DFT results

Task: estimate the DFT (PBE) result for InGaScAlO<sub>6</sub> (space group Cm) (P = 7.5 GPa).
Answer: volume 12 Å³/atom

Q: What does r²SCAN+rVV10 give for Sn6O (space group P-31c)?
A: The density of states within about 0.4 eV of the Fermi level is 0.428 states/eV per atom.

Q: What does DFT (r2SCAN) give for YScAlN<sub>3</sub> (space group P3m1)?
A: The lowest optical phonon at the zone centre (negative if imaginary) is 145.9 cm⁻¹, the mean electronic relative permittivity is 8.062 and the long-wavelength refractive index (mean over directions) is 2.839.

Task: estimate the DFT-LDA result for CoNiSi<sub>2</sub> (space group Pmn2<sub>1</sub>) (remark: doubtful: it includes the strain energy of another functional's geometry).
Answer: energy of formation -0.6 eV/atom

Q: What does DFT (PBE) give for IrNiSi (space group F-43m) (remark: without LO-TO splitting)?
A: The top optical phonon is 258 cm-1.

Q: What does GFN1-xTB (tight binding) give for SiGe (space group P-6m2) (biaxial ε<sub>∥</sub> = +1.6%, (10-10) plane)?
A: The energy relative to the unstrained cell is 5.458 meV/atom and the mean in-plane stress, positive in tension is 2.308 GPa.

Task: estimate the PET-OMAD-S (machine-learned potential) result for cubic double perovskite Ba<sub>2</sub>YNbO<sub>6</sub>.
Answer: volume 15 Å³/atom
In the lab, it shows a volume of 14.99 Å³/atom (diffraction).

Q: What does DFT (r2SCAN) give for Cd<sub>4</sub>Se<sub>3</sub>Te (space group P3m1)?
A: The energy of formation is -0.7 eV/atom.

Task: estimate the LAK result for TiMo (space group Pm-3m).
Answer: theoretical band gap 0.0 eV

Task: estimate the DFT (PBEsol) result for SnSi<sub>2</sub>O<sub>6</sub> (space group C2).
Answer: lowest optical phonon at the zone centre (negative if imaginary) 111.7 cm⁻¹, mean electronic relative permittivity 2.827 and long-wavelength refractive index (mean over directions) 1.681

Q: What does LAK give for tetradymite-type Sb2SeTe2 (space group R-3m) (-0.8% biaxial strain in the (0001) plane) (remark: doubtful: the gap is so narrow that the bands may be crossed or inverted)?
A: The theoretical smallest direct gap is 0.045 eV.
Experiment gives unstrained Sb2SeTe2 (R-3m) a band gap of 0.34 eV (296 K, optical transmission).

Task: estimate the HSE06@PBE result for a freestanding sheet of Bi<sub>3</sub>SbTe<sub>6</sub>.
Answer: electron affinity 4.2 eV

Q: What does DFT (PBEsol) give for La<sub>2</sub>CoO<sub>4</sub> (space group I4/mmm) (biaxial ε<sub>∥</sub> = +1%, (001) plane)?
A: The net moment is 0.2 μB/atom.

Q: What does PET-OMat-S (machine-learned potential) give for Cr<sub>5</sub>NiTe<sub>6</sub> (space group P-3m1)?
A: The lowest optical phonon at the zone centre (negative if imaginary) is 37.82 cm⁻¹.

Task: estimate the DFT (r2SCAN) result for VWO<sub>5</sub> (space group I4mm) (P = 5 GPa).
Answer: lattice constant a 5.075 Å, lattice constant c 8.688 Å, density 4.671 g/cm³, mean distance to the nearest neighbour 1.796 Å, shortest distance from W to its first shell of neighbours 1.798 Å and longest distance from W to its first shell of neighbours 1.861 Å

Task: estimate the rVV10 result for WMo<sub>3</sub>Te<sub>8</sub> (space group Imm2) (uniaxial strain ε = +0.75% along [001]).
Answer: volume 27 Å³/atom

Task: estimate the PBE+D3(BJ) result for InAl<sub>2</sub>As<sub>3</sub> (space group P3m1) (uniaxial strain ε = +2.4% along [0001]).
Answer: lowest optical phonon at the zone centre (negative if imaginary) 45.90 cm⁻¹

Task: estimate the DFT (PBEsol) result for CrNbO<sub>4</sub> (space group Imm2).
Answer: hole mass (harmonic mean over directions) 1.773 m_e and largest spin moment on one atom 2.617 μB

Q: What does PBEsol0 give for In<sub>3</sub>GaN<sub>4</sub> (space group Pm) (+3.6% shear deformation between [010] and [100])?
A: The theoretical band gap is 1.7 eV.

Task: estimate the MS2 result for spinel V<sub>3</sub>O<sub>4</sub> (biaxial ε<sub>∥</sub> = -2.4%, (001) plane).
Answer: theoretical band gap 0.0 eV

Task: estimate the DFT (PBE) result for MgZnW<sub>2</sub>O<sub>8</sub> (space group P2) (biaxial ε<sub>∥</sub> = +3%, (001) plane).
Answer: static permittivity 19

Task: estimate the PET-MAD-S 1.6 (machine-learned potential) result for KLaTi<sub>2</sub>O<sub>6</sub> (space group P4/mmm).
Answer: volume 12 Å³/atom

Task: estimate the PBE+D3(BJ) result for WMoS<sub>2</sub>Se<sub>2</sub> (space group Cm) (uniaxial strain ε = -0.8% along [010]).
Answer: lattice constant a 12.64 Å, lattice constant b 3.191 Å, lattice constant c 5.582 Å, density 7.503 g/cm³, mean distance to the nearest neighbour 2.444 Å and shortest distance from S to its first shell of neighbours 2.406 Å

Task: estimate the GLLB-SC result for Zn3SSeTe (space group P3m1) (+1.5% biaxial strain in the (0001) plane, other dimensions held).
Answer: mean electron mass 0.12 m_e

Q: What does BLYP give for MnFe<sub>2</sub>Pt<sub>2</sub>Co<sub>7</sub> (space group Pmm2)?
A: The theoretical band gap is 0.0 eV.

Q: What does DFT (PBE) give for cubic SrTiO<sub>3</sub> (uniaxial strain ε = +2.4% along [111])?
A: The energy relative to the unstrained cell is 5.395 meV/atom and the uniaxial stress, positive in tension is 6.204 GPa.

Q: What does r²SCAN+D3(BJ) give for In<sub>4</sub>AlGaSe<sub>3</sub>S<sub>3</sub> (space group Cm) (biaxial ε<sub>∥</sub> = +2%, (001) plane)?
A: The theoretical smallest direct gap is 1.473 eV.

Task: estimate the DFT (PBE) result for Li<sub>2</sub>AuSn (space group F-43m).
Answer: lowest optical phonon at the zone centre (negative if imaginary) 109.7 cm⁻¹

Q: What does mBJ give for HfSnGe2O8 (space group Cmm2) (+2.4% biaxial strain in the (010) plane)?
A: The hole mass (harmonic mean over directions) is 2.175 m_e.

Q: What does DFT (PBE) give for Nb<sub>2</sub>TiC<sub>3</sub> (space group P-3m1)?
A: The density is 6.851 g/cm³, the mean distance to the nearest neighbour is 2.211 Å, the lattice constant a is 3.138 Å, the lattice constant c is 7.667 Å and the mean distance from the Nb site to its 6 nearest neighbours is 2.227 Å.

Task: estimate the MACE-MPA-0 (machine-learned potential) result for MgCdZn2Si2O8 (space group C2) (-0.5% biaxial strain in the (010) plane).
Answer: energy relative to the unstrained cell 0.175 meV/atom and mean in-plane stress, positive in tension -0.454 GPa

Task: estimate the DFT (PBE) result for TaNb3Co8 (space group R3m) (+0.8% uniaxial strain along [0001]).
Answer: volume 13 Å³/atom